Calculated properties

| formula | symmetry | system | method | remark | result | observed |
|---|---|---|---|---|---|---|
| tetragonal strontium molybdate | - | - | r2SCAN+D3 | - | heat of formation -2.79 eV atom⁻¹ | formation enthalpy = -370 kcal/mol (298 K) |
| delafossite copper(I) aluminate | No. 166 | on the r2SCAN structure | r2SCAN with independent particles and HSE06's gap | - | electronic part of the relative permittivity (εel) 4.59 | electronic permittivity = 3.6 (single crystal, along c, refractive index from interference fringes) |
| hcp Tb | P63/mmc | - | optB86b-vdW | - | bulk modulus 42 GPa | bulk modulus = 39.9 GPa (α, hcp, isothermal) |
| CaF2 | Fm-3m | - | PBE | - | longitudinal sound speed 6.44 km/s; transverse acoustic velocity 3.50 km/s; Debye temperature 478 K | longitudinal speed of sound = 6.68 km/s (fluorite, isotropic polycrystal average), transverse speed of sound = 3760 m/s, Debye temperature = 513.6 K (from elastic constants, ultrasonic elastic constants at low temperature) |
| L12 ZrRh3 | - | - | r2SCANh | - | a-axis lattice constant 3.916 angstrom | a = 3.927 Å (Cu3Au type) |
| UAs2 | P4/nmm | - | HSE06+D3 | - | atomic volume 20.8 Å³ per atom | volume = 21.15 Å³/atom (diffraction) |
| cubic elpasolite Cs2KMnF6 | - | - | vdW-DF2 | - | spin contribution to the Mn magnetic moment 3.19 μ_B | - |
| Heusler Ni2ZrAl | - | - | PET-OMat (a learned potential that was trained on PBE), at its own relaxed structure and not DFT's | - | heat of formation -0.62 eV atom⁻¹ | - |
| α-manganese molybdate | - | - | vdW-DF2 | - | spin contribution to the Mn magnetic moment 4.00 μ_B | - |
| lanthanum orthophosphate | No. 14 | - | HSE06 | - | heat of formation -3.19 eV atom⁻¹ | formation enthalpy = -1994 kJ/mol, or -3.445 eV/atom (powder, 298 K, oxide melt solution calorimetry) |
| Ba3Sr2Ti5O15 | No. 12 | - | r2SCAN+D3 | of the electrons alone, at long wavelengths | real part of the refractive index 2.42; Δn 0.00261 | Ba0.6Sr0.4TiO3 (alloy, Pm-3m): refractive index = 2.25 (film, at 800 nm, Mn-doped) |
| chalcopyrite copper indium telluride | - | - | r²SCAN | - | isotropic shear modulus 21.9 GPa; E (polycrystalline average) 57.1 GPa; isotropic Poisson ratio ν 0.306; C11 67.5 GPa; C12 40.5 GPa; C13 39.8 GPa | Young's modulus = 64 GPa (chalcopyrite, ultrasound), Poisson's ratio = 0.313 |
| AlN | F-43m | - | revTPSS | - | frequency of the q = 0 transverse optical mode 645 1/cm | zone-centre TO phonon = 655 cm⁻¹ (zincblende) |
| YNiAl2 | No. 63 | - | revPBE+D3 | - | atomic volume 17.0 Å³ per atom | - |
| CdSc2S4 thiospinel | - | - | LDA | - | a-axis lattice constant 10.559 angstrom | a = 10.733 Å (spinel) |
| ZrIr | No. 221 | - | revPBE+D3 | - | a-axis lattice constant 3.256 angstrom | a = 3.318 Å (B2) |
| zinc tin antimonide | No. 122 | - | r2SCAN0 | - | a-axis lattice constant 6.283 angstrom; cell length c 12.592 angstrom | a = 6.273, c = 12.546 Å (chalcopyrite, 298 K) |
| dhcp lanthanum | No. 194 | - | r2SCANh | - | bulk modulus 24 GPa | bulk modulus = 27.9 GPa (dhcp, 300 K) |
| titanite (calcium titanium silicate) | No. 15 | - | r²SCAN | - | atomic volume 11.5 Å³ per atom | volume = 12.44 Å³/atom (diffraction) |
| vacancy-ordered double perovskite rubidium hexabromostannate | No. 225 | on the r2SCAN+rVV10 structure | G0W0@r2SCAN | - | theoretical minimum vertical gap between the valence and conduction bands 3.56 eV | - |
| Cs2MgSn3Se8 | No. 19 | - | HSE06+D3 | - | theoretical VBM–CBM gap 2.10 eV | band gap = 1.92 eV (orthorhombic) |
| antifluorite Mg2Ge | Fm-3m | - | revPBE | - | bulk modulus 48 GPa | bulk modulus = 54.6 GPa (single crystal, from measured single-crystal elastic constants) |
| CoCO3 | R-3c | - | r2SCAN, Reuss's bound, as under hydrostatic pressure | - | bulk modulus 130 GPa | bulk modulus = 125 GPa |
| Nb3Au | No. 223 | - | rev-vdW-DF2 | - | a-axis lattice constant 5.208 angstrom | a = 5.203 Å (W3O type (cP8), polycrystal, X-ray diffraction) |
| Bi2Mo3O12 | P21/c | - | optB86b-vdW | - | heat of formation -1.91 eV atom⁻¹ | - |
| Ag6Mo10O33 | No. 2 | - | HSEsol | it relaxed far from the starting structure | electronic part of the relative permittivity (εel) 4.25 | - |
| KAsSe2 | Cc | on the r2SCAN+rVV10 structure | B3LYP | - | theoretical VBM–CBM gap 2.67 eV | - |
| rocksalt cesium fluoride | - | - | PBE0 | of the electrons alone, at long wavelengths | real part of the refractive index 1.48; Δn 0.000 | refractive index = 1.478 (cubic, at 589 nm, 298 K) |
| chalcopyrite zinc tin phosphide | - | - | PBE0 | - | theoretical VBM–CBM gap 2.32 eV | band gap = 1.45 eV (chalcopyrite) |
| Bi2I4O13 | No. 19 | - | PBEsol | - | atomic volume 15.4 Å³ per atom | volume = 15.62 Å³/atom (163 K, diffraction) |
| iron pyroborate | No. 2 | - | vdW-DF3-opt2 | - | heat of formation -1.84 eV atom⁻¹ | - |
| silver tungsten oxide | No. 34 | - | B3LYP | the highest of several in any direction | νLO(Γ) 904 1/cm | - |